With WC, we obtain for the (11-20) face of trigonal Cd3STe2 (P3m1) (slab thickness = 11.1 Å) an electron affinity of 3.99 eV.

Calculations on the (010) face of monoclinic KNaTl2O2 (Cm) (slab thickness = 7.1 Å) with r2SCAN+D3(BJ)-ATM yield an electron affinity of 2.13 eV.

In experiments on MoTe2 (P63/mmc), the electron affinity is 4.14 eV (film, 5.6 nm, UPS valence edge combined with the Tauc gap). Calculations on a two-dimensional (2D) nanosheet of hexagonal molybdenum ditelluride (P-6m2) (number of layers: 1) with rVV10 yield an electron affinity of 3.98 eV.

With optB86b-vdW, we obtain for a slab cut parallel to the (001) plane of ordered Sc0.5Al0.5N (~8 Å thick ({100} of the parent cubic lattice), outermost Sc replaced by Ga) an electron affinity of 4.45 eV.

With r2SCAN+rVV10, we obtain for the (100) face of tetragonal Ag2GaBS4 (I-4) (slab thickness = 8.2 Å) an electron affinity of 3.99 eV.

Calculations on the (010) face of orthorhombic FrLi2As (Pmmn) (slab thickness = 17.6 Å) with DFT-PBEsol yield an electron affinity of 2.16 eV.

Calculations on the (10-10) face of hexagonal Al3As2Sb (P63mc) (slab thickness = 10.7 Å) with HLE16 yield an electron affinity of 4.48 eV.

With WC, we obtain for the (010) face of orthorhombic Ag2TlAsS4 (I222) (slab thickness = 10.2 Å) an electron affinity of 4.06 eV.